Simulation summary

With BEEF-vdW, we obtain for orthorhombic Ag2NiSnS4 (Fmm2) a formation energy per atom of -0.25 eV/atom.
Calculations on tetragonal TiIrCu (I4mm) with MACE-MPA-0 (machine-learned potential) yield a formation energy per atom of -0.49 eV/atom.
Calculations on Y2In3Ga3P8 (P3m1) with PET-OMat-S (machine-learned potential) yield a formation energy per atom of -0.46 eV/atom.
With HSE06, we obtain for trigonal NbV3CN3 (P3m1) a formation energy per atom of -0.96 eV/atom.
Calculations on rhombohedral Na2ScInI6 (R3) with r²SCAN yield a formation energy per atom of -1.39 eV/atom.
Calculations on hexagonal ordered BaGe1.5Si0.5 (P-6m2) with AM05 (remark: doubtful: it includes the strain energy of another functional's geometry) yield a formation energy per atom of -0.44 eV/atom.
Calculations on tetragonal HfRh2Ga (I4/mmm) with HSE06 yield a formation energy per atom of -1.16 eV/atom.
With rVV10, we obtain for Ni2InF8 (C2/m) (remark: not the ground state; doubtful) a formation energy per atom of -2.01 eV/atom.
Calculations on Ba2ZnGe (Fm-3m) with MS1 yield a formation energy per atom of -0.35 eV/atom.
Calculations on Si5C3Sn2 (Imm2) with SevenNet-l3i5 (machine-learned potential) yield a formation energy per atom of 0.18 eV/atom.
With r²SCAN, we obtain for BeZn2CdTe4 (P-42m) a formation energy per atom of -0.51 eV/atom.
With AM05, we obtain for Al3PAsSb (P3m1) (remark: doubtful: it includes the strain energy of another functional's geometry) a formation energy per atom of -0.28 eV/atom.
With LDA, we obtain for CaNb2O6 (C2/m) (remark: doubtful: it includes the strain energy of another functional's geometry) a formation energy per atom of -3.24 eV/atom. When CaNb2O6 (Pbcn) is measured, the formation enthalpy is -2664 kJ/mol (powder, 298.15 K).
Calculations on trigonal Pd2Ga3 (P-3m1) with PET-OMat-S (machine-learned potential) yield a formation energy per atom of -0.52 eV/atom.
With PET-OMat-S (machine-learned potential), we obtain for LaOsSi3 (I4mm) a formation energy per atom of -0.65 eV/atom.
With LDA, we obtain for triclinic B6AsP3Sb2 (P1) (remark: doubtful: it includes the strain energy of another functional's geometry) a formation energy per atom of -0.06 eV/atom.
With r2SCAN+rVV10, we obtain for rhombohedral Si3Te4 (R-3m) a formation energy per atom of 0.10 eV/atom.
With TM, we obtain for MgSrPdAg (R3m) (remark: doubtful: it includes the strain energy of another functional's geometry) a formation energy per atom of -0.31 eV/atom.
With BEEF-vdW, we obtain for hexagonal LuCuGe (P63mc) a formation energy per atom of -0.60 eV/atom.
With optB88-vdW, we obtain for monoclinic TaNb3Pt (Cm) (remark: doubtful: it includes the strain energy of another functional's geometry) a formation energy per atom of -0.23 eV/atom.
Calculations on Ga2AlPSb2 (P3m1) with HSE06 (remark: doubtful: it includes the strain energy of another functional's geometry) yield a formation energy per atom of -0.27 eV/atom.
With r2SCAN+SOC, we obtain for HgZn2Sn2Te5 (Imm2) (remark: doubtful: it includes the strain energy of another functional's geometry) a formation energy per atom of -0.20 eV/atom.
With PBEsol, we obtain for InNbO4 (Cmmm) a formation energy per atom of -2.30 eV/atom.
With PBEsol, we obtain for rhombohedral CGe2Si5 (R3m) a formation energy per atom of 0.26 eV/atom.
Calculations on rhombohedral Ga3AlN3P (R3m) with optB88-vdW (remark: doubtful: it includes the strain energy of another functional's geometry) yield a formation energy per atom of -0.57 eV/atom.
Calculations on rhombohedral Zn2AgB (R3m) with PBEsol yield a formation energy per atom of 0.47 eV/atom.
Calculations on In2Ga2N3As (Pm) with r²SCAN yield a formation energy per atom of -0.11 eV/atom.
With PBEsol, we obtain for monoclinic WAlSe4 (C2/m) a formation energy per atom of -0.45 eV/atom.
Calculations on MgScCu3Ag (R3m) with PBEsol yield a formation energy per atom of -0.19 eV/atom.
With RPA@r2SCAN, we obtain for tetragonal Li2PdH4 (I4/mmm) a formation energy per atom of -0.29 eV/atom.
With GAM, we obtain for rhombohedral Ba2LaRuO6 (R-3) (remark: not the ground state) a formation energy per atom of -2.07 eV/atom.
Calculations on In6NPSb4 (Pmm2) with PET-OMat-S (machine-learned potential) yield a formation energy per atom of 0.00 eV/atom.